{"compound": "CsSm2CuSe4", "space_group": "#63", "method": "r²SCAN+rVV10", "volume [A^3/atom]": 28, "lab value": "volume = 27.88 Å³/atom (diffraction)"}